Ba3CaGe2O6 (space group P-3m1, no. 164) by DFT (r2SCAN) => volume per atom 17.8 Å³/atom
Sr5SeS4 (space group C2/m) by r2SCAN+rVV10 => volume per atom 27.8 Å³/atom
β-CeZnPO by DFT (r2SCAN) => volume per atom 17.9 Å³/atom
Hg2PdF8 (space group C2/m, no. 12) by DFT (r2SCAN) => volume per atom 13.8 Å³/atom
CuGeIrS4 (space group Imma) by DFT (r2SCAN) => volume per atom 17.4 Å³/atom
Sr2ZrGeO6 (space group Fm-3m, no. 225) by DFT (r2SCAN) => volume per atom 12.4 Å³/atom
tetragonal calcium titanate by DFT (r2SCAN) => volume per atom 11.2 Å³/atom [experiment: volume 11.76 Å³/atom (298 K, diffraction)]
inverse spinel magnesium gallate (space group Imma, no. 74) by DFT (r2SCAN) => volume per atom 10.1 Å³/atom
indium antimonide-I by r2SCAN+rVV10 => volume per atom 34.7 Å³/atom [experiment: volume 33.85 Å³/atom (diffraction)]
neodymium oxytelluride (space group I4/mmm, no. 139) by DFT (r2SCAN) => volume per atom 21.4 Å³/atom [experiment: volume 20.75 Å³/atom (diffraction)]
Sr3TeSe2 (space group P-3m1, no. 164) by r2SCAN+rVV10 => volume per atom 32.5 Å³/atom
barium cobalt vanadate (space group I4_1/acd, no. 142) by r2SCAN+U => volume per atom 12.6 Å³/atom [experiment: volume 12.55 Å³/atom (298 K, diffraction)]
Ba7SrTi8O24 (space group I4mm) by DFT (r2SCAN) => volume per atom 12.8 Å³/atom
Li3Ba2TaN4 (space group C2/c, no. 15) by DFT (r2SCAN) => volume per atom 15.4 Å³/atom
Al3BC (space group P6_3/mmc, no. 194) by DFT (r2SCAN) => volume per atom 12.1 Å³/atom
KBPO4F (space group Cc, no. 9) by DFT (r2SCAN) => volume per atom 12.9 Å³/atom
Ti(IO3)4 (space group P-1) by DFT (r2SCAN) => volume per atom 15.3 Å³/atom
copper gallium telluride (space group R3m, no. 160) by r2SCAN+rVV10 => volume per atom 27.1 Å³/atom
CsKHfO3 (space group Cmcm, no. 63) by DFT (r2SCAN) => volume per atom 19.9 Å³/atom
Zn2In2S5 (space group R3m) by r2SCAN+rVV10 => volume per atom 21.8 Å³/atom [experiment: volume 22.00 Å³/atom (diffraction)]
ordered Mg0.5Zn0.5O (space group I-42d, no. 122) by DFT (r2SCAN) => volume per atom 11.8 Å³/atom
Cs6Fe2O5 (space group C2/m, no. 12) by r2SCAN+U+rVV10 => volume per atom 25.1 Å³/atom
tungsten trioxide (space group Cmcm, no. 63) by DFT (r2SCAN) => volume per atom 14.0 Å³/atom [experiment: WO3 (P21/c): volume 13.24 Å³/atom (diffraction)]
PdSnSe3 (space group C2/m, no. 12) by r2SCAN+rVV10 => volume per atom 26.5 Å³/atom
Zr5Al2C3 (space group R-3m) by DFT (r2SCAN) => volume per atom 16.6 Å³/atom
Rb2KCrF6 (space group I4/m, no. 87) by r2SCAN+U => volume per atom 16.7 Å³/atom [experiment: Rb2KCrF6 (Fm-3m): volume 17.14 Å³/atom (diffraction)]
PtSi3As2 (space group P1, no. 1) by DFT (r2SCAN) => volume per atom 18.6 Å³/atom
MgMn2SnO6 (space group R3, no. 146) by r2SCAN+U => volume per atom 10.8 Å³/atom
magnesium orthovanadate (space group R-3m, no. 166) by DFT (r2SCAN) => volume per atom 10.9 Å³/atom
La2(CN2)NCl (space group Cmmm, no. 65) by DFT (r2SCAN) => volume per atom 18.2 Å³/atom [experiment: volume 18.23 Å³/atom (293 K, diffraction)]
olivine-type sodium tetrachlorozincate by DFT (r2SCAN) => volume per atom 25.0 Å³/atom
matlockite-type barium fluoroiodide by r2SCAN+rVV10 => volume per atom 28.5 Å³/atom [experiment: volume 28.74 Å³/atom (diffraction)]